Calculated properties

Compound	Symmetry	Case	Functional	Remark	Result	experiment
silver aluminum disulfide (AgAlS₂)	P4̄m2	pressure: 1.5 GPa	HSE06	-	theoretical smallest direct gap 2.765 eV	AgAlS2 (I-42d) at ambient pressure: band gap = 3.13 eV (single crystal, room-temperature gap)
Br₄Cs₂I₂Te	I4/mmm	-	r²SCAN	-	mean electron mass 0.39 m_e	-
Na2Bi2O2SSe	P4mm	+1.5% uniaxial strain along [001], other dimensions held	OFR2	-	theoretical smallest direct gap 1.450 eV	-
Hf3Ru2Ir	P4/mmm	-	LDA	doubtful: it includes the strain energy of another functional's geometry	energy of formation -0.80 eV/atom	-